r2SCAN+U gives Ca2V(PO4)(P2O7) [P21/c] a net magnetic moment of 0.12 μB/atom. r2SCAN+U+rVV10 predicts that Tl2Cu2MnBr6 [#12] has a nearest neighbours (Cu–Br) of 2.34 Å, a nearest neighbours (Mn–Br) of 2.66 Å and a nearest neighbours (Tl–Br) of 3.35 Å. r2SCAN+rVV10 gives strontium dithionate [#146] a field gradient Vzz (Sr) of -0.41 ×10²¹ V/m², a field gradient's asymmetry (Sr) of 0.00, a quadrupole coupling size (Sr) of 3.04 MHz and a highest NQR line (Sr) of 0.506 MHz. r²SCAN gives LaAg2Zn [#63] an interband ε2 (0.5 eV) of 81, an interband ε2 (0.75 eV) of 53, an interband ε2 (1 eV) of 39, an interband ε2 (1.25 eV) of 27, an interband ε2 (1.5 eV) of 19 and an interband ε2 (2 eV) of 11. r2SCAN+U predicts that johannsenite (CaMnSi2O6) has a largest spin moment within a sphere of 4.22 μB. r²SCAN gives YIr2In5 [#71] a mean Bader charge (Y) of 1.81 e, a mean Bader charge (Ir) of -1.59 e and a mean Bader charge (In) of 0.27 e. HSE gives nickel cobalt sulfide [#91] a theoretical band gap of 0.00 eV. As measured, NiCo2S4 (spinel, Fd-3m) has a band gap of 0 eV (metallic, no gap). r²SCAN predicts that Li4OCl2 [#139] has a distance to the next valence band of 0.00 eV. r²SCAN predicts that Ca4ZrTi3Ge4O20 [#2] has a hole mass (at 18° from c) of 2.1 m_e, a hole mass (at 6° from the normal to the bc plane) of 3.7 m_e and a hole mass (at 17° from the normal to the ac plane) of 11 m_e. r²SCAN gives TiTa6Ru5 [#65] a states at Fermi level with spin-orbit coupling of 0.65 per eV per atom and a cohesive energy with spin-orbit coupling of 7.06 eV/atom. r2SCAN+U+rVV10 shifted to the HSE06 gap predicts that TlSnVI6 [#149] has a refractive index at 589 nm (across c) of 2.43 and a refractive index at 589 nm (along c) of 2.42. r2SCAN+rVV10 gives NaBrO2·3H2O [#2] an elastic constant (C11) of 30.6 GPa, an elastic constant (C12) of 14.8 GPa, an elastic constant (C13) of 18.6 GPa, an elastic constant (C22) of 40.6 GPa, an elastic constant (C23) of 18.1 GPa and an elastic constant (C33) of 34.4 GPa. r²SCAN predicts that Sc2Mg2Ag [#139] has a volume of 22.0 Å³/atom. r2SCAN+rVV10 shifted to the HSE06 gap gives C15H14N2O3 [#15] an onset of direct absorption at 1 per μm of 3.88 eV, a theoretical onset above band gap of 0.14 eV, an onset of direct absorption at 10 per μm of 4.20 eV, a direct absorption at 589 nm of 0.00 per μm and an efficiency of an ideal solar cell 0.5 μm thick by direct absorption of 0.2 %. r2SCAN+rVV10 gives Tl5Po2Cl [#140] a volume of 33.0 Å³/atom. r²SCAN predicts that Sc2PtCuGa4 [#38] has an electrons per atom (filled shells, Sc 3d) of 1.9, a band centre from the Fermi level (filled shells, Sc 3d) of -2.18 eV, an electrons per atom (filled shells, Pt 5d) of 8.9, a band centre from the Fermi level (filled shells, Pt 5d) of -4.20 eV, an electrons per atom (filled shells, Cu 3d) of 9.6 and a band centre from the Fermi level (filled shells, Cu 3d) of -3.78 eV. HSE predicts that Li2PbMgO4 [#119] has a theoretical least direct gap of 3.11 eV, a theoretical band gap with spin-orbit coupling of 2.53 eV and a theoretical least direct gap with spin-orbit coupling of 3.13 eV. r2SCAN+U shifted to the HSE06 gap predicts that K2NiP2O6 [R-3m] has a refractive index at 589 nm (across c) of 1.74 and a refractive index at 589 nm (along c) of 1.72. r²SCAN predicts that La8MgCu2 [#12] has a permittivity at 633 nm (ε1) of -13 and a permittivity at 633 nm (ε2) of 22. r²SCAN predicts that TiRhAu4 [Cm] has an elastic constant (C44) of 33.4 GPa, an elastic constant (C55) of 42.6 GPa, an elastic constant (C66) of 45.0 GPa, an elastic constant (C15) of 18.3 GPa, an elastic constant (C25) of -13.6 GPa and an elastic constant (C35) of 17.3 GPa. r2SCAN+rVV10 gives C11H9Cl2N3O4 [#2] a nearest neighbours (H–O) of 0.99 Å, a nearest neighbours (H–N) of 1.04 Å, a nearest neighbours (C–H) of 1.08 Å, a nearest neighbours (C–N) of 1.15 Å, a nearest neighbours (C–O) of 1.22 Å and a nearest neighbours (C–C) of 1.36 Å. HSE gives Zn4InSe5 [#160] a sizes of the largest moments within atomic spheres (In) of 0.19 μB and a sizes of the largest moments within atomic spheres (Se) of 0.15 μB. r2SCAN+rVV10 gives K2EuP2S7 [#5] a resistivity times mean free path along worst axis of 898 ×10⁻¹⁶ Ω m² and a spin polarisation of current of 56 %. r²SCAN gives Ba2Pd6AlP [#166] a nearest neighbours (Pd–P) of 2.37 Å, a nearest neighbours (Pd–Al) of 2.52 Å and a nearest neighbours (Ba–Pd) of 3.33 Å. r2SCAN+U+rVV10 predicts that CdWF6 [#12] has a volume of 13.9 Å³/atom. r²SCAN predicts that Co3Ni2Rh2 [C2/m] has a states at the Fermi level of 0.83 per eV per atom. r²SCAN gives MgInCr4Se8 [#216] a mean Bader basin volume (Mg) of 7.0 Å³, a mean Bader basin volume (In) of 22.2 Å³, a mean Bader basin volume (Cr) of 11.2 Å³ and a mean Bader basin volume (Se) of 30.3 Å³. r2SCAN+U+rVV10 gives FrWCl6 [#15] a sizes of spin moments (with spin-orbit coupling, W) of 0.62 μB. r²SCAN gives Rh2NiSn [#139] a log moment slope with log volume of 0.96 and a hydrostatic bulk modulus of 204 GPa. r²SCAN gives Rb4HgF6 [R-3c] a field gradient Vzz (F) of 6.46 ×10²¹ V/m² and a field gradient's asymmetry (F) of 0.11. r²SCAN predicts that Ba2LaBiO6 [#148] has a theoretical least direct gap with spin-orbit coupling of 2.85 eV. When Ba2LaBiO6 (C2/m) is measured, the band gap is 1.6 eV (optical absorption). r²SCAN gives Mg5Ag4Ga [P4/mmm] a width of hyperbolic range of 0.00 eV and a mean interband ε2 from 800 to 2500 nm of 31.